How well do first-principles methods describe SrHI (P4/nmm)?

### Volume
| source | value | notes |
|---|---|---|
| HSEsol | 25.52 Å³/atom | calculated |
| DFT (LDA) | 23.5 Å³/atom | calculated |
| r²SCAN+D3(BJ) | 26.06 Å³/atom | calculated |
| vdW-DF3-opt2 | 25.25 Å³/atom | calculated |
| HSE06+D3 | 26.91 Å³/atom | calculated |
| rVV10 | 26.27 Å³/atom | calculated |
| vdW-DF-cx | 24.97 Å³/atom | calculated |
| r²SCAN+D3(BJ)-ATM | 26.28 Å³/atom | calculated |
| PBE+D3(BJ) | 25.16 Å³/atom | calculated |
| r²SCAN+rVV10 | 25.86 Å³/atom | calculated |
| DFT-r2SCAN | 27.36 Å³/atom | calculated |
| expt. | 26.91 Å³/atom | diffraction |

### Density
| source | value | notes |
|---|---|---|
| DFT-r2SCAN | 4.36 g/cm³ | calculated |
| r²SCAN+rVV10 | 4.61 g/cm³ | calculated |
| vdW-DF3-opt2 | 4.72 g/cm³ | calculated |
| HSEsol | 4.67 g/cm³ | calculated |
| PBE+D3(BJ) | 4.741 g/cm³ | calculated |
| vdW-DF-cx | 4.78 g/cm³ | calculated |
| HSE06+D3 | 4.433 g/cm³ | calculated |
| expt. | 4.43 g/cm³ | PbClF type, 298 K |

### Lattice constant c
| source | value | notes |
|---|---|---|
| HSE06+D3 | 8.883 Å | calculated |
| expt. | 8.45 Å | PbFCl type |
| expt. | 8.433 Å | PbFCl type |

### Lattice constant a
| source | value | notes |
|---|---|---|
| HSE06+D3 | 4.264 Å | calculated |
| PBE+D3(BJ) | 4.303 Å | calculated |
| expt. | 4.362 Å | PbFCl type |